{"compound": "AlB2-type VB2", "space_group": "P6/mmm", "expt.": "volume = 7.82 Å³/atom (diffraction)", "method": "PBE", "cell volume per atom [Å3/atom]": 8}
{"compound": "WHfN2", "space_group": "P-6m2", "method": "r²SCAN", "elastic modulus C33 [GPa]": 631.9, "elastic modulus C44 [GPa]": 194.2, "VRH Poisson's ratio": 0.228, "longitudinal wave velocity of the polycrystalline aggregate [km s⁻¹]": 6.333, "shear sound speed (polycrystalline) [km s⁻¹]": 3.759, "Debye temperature ΘD from the average sound velocity [K]": 558.0}
{"compound": "TaScO4", "space_group": "I-4m2", "method": "MACE-MPA-0 (machine-learned potential)", "compression modulus [GPa]": 165}
{"compound": "Al2AgTi", "space_group": "P4/mmm", "method": "PBE", "density of states within about 0.2 eV of the Fermi energy [states/eV per atom]": 0.565, "average vF [10⁵ m/s]": 3.703}
{"compound": "C", "space_group": "Fd-3m", "system": "under 12 GPa", "expt.": "C (diamond, Fd-3m) at ambient pressure: thermal conductivity = 2000 W/(m K) (type I)", "method": "PET-OMat-S (machine-learned potential)", "orientation-averaged phonon thermal conductivity at 300 K [W/mK]": 2478, "direction-averaged lattice contribution to the thermal conductivity at 300 K with every element isotopically pure [W/mK]": 3449}
{"compound": "2H-AlN", "method": "LDA", "direction-averaged hole mass mh (harmonic mean) [m₀]": 0.651}
{"compound": "InAlN2", "space_group": "R3m", "method": "PBEsol", "cell volume per atom [Å3/atom]": 13}
{"compound": "w-InN", "system": "ε_[11-20] = +3.6%, uniaxial", "expt.": "unstrained InN (P63mc): band gap = 0.7 eV (approximate)", "method": "PBE", "calculated bandgap [eV]": 0.0}
{"compound": "MgKSb", "space_group": "P4/nmm", "expt.": "volume = 31.65 Å³/atom (diffraction)", "method": "PBEsol", "cell volume per atom [Å3/atom]": 31}
{"compound": "NaInO2", "space_group": "R-3m", "system": "-2.25% uniaxial strain along [0001], other dimensions held", "expt.": "unstrained NaInO2 (R-3m): band gap = 3.9 eV (powder)", "method": "PBE+D4", "calculated bandgap [eV]": 2.1}
{"compound": "epsilon-HfH2", "space_group": "I4/mmm", "method": "LDA", "density of states within about 0.2 eV of the Fermi energy [states/eV per atom]": 0.167, "average vF [10⁵ m/s]": 5.031, "ħω_p (directional average) [eV]": 4.033, "bare in-plane plasma frequency ωp,ab [eV]": 3.993, "Drude plasma frequency for light polarized along c [eV]": 4.112, "mean ρ0 × λ over crystal directions [10⁻¹⁶ Ω m²]": 18.80}
{"compound": "rock-salt ScSe", "method": "PBEsol", "density of states within about 0.2 eV of the Fermi energy [states/eV per atom]": 0.594, "average vF [10⁵ m/s]": 6.672, "Hill shear modulus [GPa]": 43.59, "Hill-averaged Young's modulus [GPa]": 112.8, "elastic modulus C11 [GPa]": 224.2, "elastic modulus C12 [GPa]": 25.11}
{"compound": "YS", "space_group": "Fm-3m", "system": "lattice fixed to that of YSe", "expt.": "YS (Fm-3m): bulk modulus = 93 GPa (powder, high-pressure energy-dispersive XRD)", "method": "PBEsol", "compression modulus [GPa]": 58}
{"compound": "Ca6AsP2I3", "space_group": "C2/m", "method": "TASK", "direction-averaged hole mass mh (harmonic mean) [m₀]": 0.839}
{"compound": "Ag3Ga", "space_group": "P-3m1", "method": "PBEsol", "density of states within about 0.2 eV of the Fermi energy [states/eV per atom]": 0.281, "average vF [10⁵ m/s]": 10.46, "ħω_p (directional average) [eV]": 8.243, "bare in-plane plasma frequency ωp,ab [eV]": 8.426, "Drude plasma frequency for light polarized along c [eV]": 7.864, "mean ρ0 × λ over crystal directions [10⁻¹⁶ Ω m²]": 8.823}
{"compound": "InBP2", "space_group": "P3m1", "method": "r²SCAN", "density of states within about 0.2 eV of the Fermi energy [states/eV per atom]": 0.045}